## antifluorite magnesium silicide
vdW-DF-cx results
shear modulus (Hill average): 46.27 GPa
Young's modulus (Hill average): 109.9 GPa
elastic constant C11: 121.3 GPa
elastic constant C12: 27.28 GPa
elastic constant C44: 45.78 GPa
experimental value: shear modulus = 47.6 GPa (single crystal, isotropic average of measured single-crystal elastic constants), Young's modulus = 120 GPa (antifluorite), C11 = 121 GPa, C12 = 22 GPa (300 K), C44 = 46.4 GPa (single crystal, 298 K, adiabatic)